DFT results

Calculations on a 2D sheet of Bi2BrICl4 with GGA-PBEsol yield a lattice constant a of 7.005 Å, a lattice constant b of 7.139 Å, a mean distance to the nearest neighbour of 2.768 Å, a height between the outermost atoms of 3.622 Å, a shortest distance from Bi to its first shell of neighbours of 2.697 Å and a longest distance from Bi to its first shell of neighbours of 3.060 Å. With GGA-PBEsol, we obtain for a 2D sheet of BiSbTe3 a lattice constant a of 4.289 Å, a lattice constant b of 7.442 Å, a mean distance to the nearest neighbour of 3.013 Å, a height between the outermost atoms of 7.442 Å, a shortest distance from Bi to its first shell of neighbours of 3.056 Å and a longest distance from Bi to its first shell of neighbours of 3.200 Å. With GGA-PBEsol, we obtain for tungsten mononitride (#186) a lattice constant a of 2.889 Å, a lattice constant c of 6.416 Å, a density of 14.17 g/cm³, a mean distance to the nearest neighbour of 1.991 Å, a shortest distance from N to its first shell of neighbours of 1.991 Å and a longest distance from N to its first shell of neighbours of 2.065 Å. When WN (phase not stated) is measured, the density is 15940 kg/m³. With GGA-PBEsol, we obtain for AlSc3N4 (#65) a lattice constant a of 6.176 Å, a lattice constant b of 8.804 Å, a lattice constant c of 3.099 Å, a density of 4.294 g/cm³, a mean distance to the nearest neighbour of 2.168 Å and a shortest distance from Sc to its first shell of neighbours of 2.188 Å. Calculations on Hf3ZrSe8 (P2/m) (+0.75% biaxial strain in the (100) plane) with PBE+D3(BJ) yield a lattice constant a of 6.050 Å, a lattice constant b of 7.505 Å, a lattice constant c of 6.490 Å, a density of 7.092 g/cm³, a mean distance to the nearest neighbour of 2.676 Å and a shortest distance from Se to its first shell of neighbours of 2.674 Å. Calculations on B1 lead(II) telluride with GGA-PBEsol yield a lattice constant a of 6.443 Å, a density of 8.315 g/cm³, a mean distance to the nearest neighbour of 3.221 Å, a shortest distance from Pb to its first shell of neighbours of 3.221 Å and a longest distance from Pb to its first shell of neighbours of 3.221 Å. In experiments on it, a = 6.44 Å (NaCl type (B1)) and the density is 8.16 g/cm³ (300 K). Calculations on CdSnMgO3 (P4mm) (at 6 GPa) with PBE+D3(BJ) yield a lattice constant a of 3.907 Å, a lattice constant c of 10.23 Å, a density of 6.451 g/cm³, a mean distance to the nearest neighbour of 2.103 Å, a shortest distance from O to its first shell of neighbours of 1.955 Å and a longest distance from O to its first shell of neighbours of 2.287 Å. Calculations on AlV2 (#136) (under biaxial strain of -1.2% in the (001) plane) with GGA-PBE yield a lattice constant a of 9.279 Å, a lattice constant c of 4.801 Å, a density of 5.177 g/cm³, a mean distance to the nearest neighbour of 2.474 Å, a shortest distance from Al to its first shell of neighbours of 2.544 Å and a longest distance from Al to its first shell of neighbours of 2.859 Å. Calculations on SnVS2Se2 (#156) (under biaxial strain of +0.8% in the (0001) plane) with PBE+D3(BJ) yield a lattice constant a of 3.583 Å, a lattice constant c of 11.43 Å, a density of 5.120 g/cm³, a mean distance to the nearest neighbour of 2.527 Å, a shortest distance from Se to its first shell of neighbours of 2.565 Å and a longest distance from Se to its first shell of neighbours of 2.657 Å. Calculations on Ni12Gd2As7 (#174) with PBE+U yield a lattice constant a of 9.363 Å and a lattice constant c of 3.856 Å. With GGA-PBE, we obtain for CuSn4AuBi4 (C2) (+0.8% biaxial strain in the (001) plane) a lattice constant a of 6.736 Å, a lattice constant b of 12.76 Å, a lattice constant c of 6.561 Å, a density of 9.253 g/cm³, a mean distance to the nearest neighbour of 2.894 Å and a shortest distance from Sn to its first shell of neighbours of 2.789 Å. Calculations on NbZrN2 (#123) (uniaxial strain ε = -1% along [001]) with GGA-PBEsol yield a lattice constant a of 3.162 Å, a lattice constant c of 4.425 Å, a density of 7.963 g/cm³, a mean distance to the nearest neighbour of 2.213 Å, a shortest distance from Zr to its first shell of neighbours of 2.213 Å and a longest distance from Zr to its first shell of neighbours of 2.236 Å. With GGA-PBE, we obtain for Ni3Co3Fe2 (#47) (uniaxial strain ε = -1.2% along [100]) a lattice constant a of 3.485 Å, a lattice constant b of 3.579 Å, a lattice constant c of 7.081 Å, a density of 8.736 g/cm³, a mean distance to the nearest neighbour of 2.480 Å and a shortest distance from Fe to its first shell of neighbours of 2.478 Å. With GGA-PBE, we obtain for MgCdSSe (#156) a lattice constant a of 4.209 Å, a lattice constant c of 13.70 Å, a density of 3.914 g/cm³, a mean distance to the nearest neighbour of 2.535 Å, a shortest distance from Cd to its first shell of neighbours of 2.569 Å and a longest distance from Cd to its first shell of neighbours of 2.672 Å. With r2SCAN meta-GGA, we obtain for SnCdO2 (#11) a lattice constant a of 5.109 Å, a lattice constant b of 3.521 Å, a lattice constant c of 7.779 Å, a density of 6.363 g/cm³, a mean distance to the nearest neighbour of 2.120 Å and a β of the conventional cell of 101.1 °. Calculations on NiWO4 (P2/c) (+2.4% uniaxial strain along [100]) with GGA-PBE yield a lattice constant a of 4.725 Å, a lattice constant b of 5.662 Å, a lattice constant c of 4.940 Å, a density of 7.702 g/cm³, a mean distance to the nearest neighbour of 1.900 Å and a shortest distance from Ni to its first shell of neighbours of 2.054 Å. When NiWO4 (monoclinic wolframite, P2/c) is measured, a = 4.599, c = 4.907 Å (diffraction, on the paper's own axes).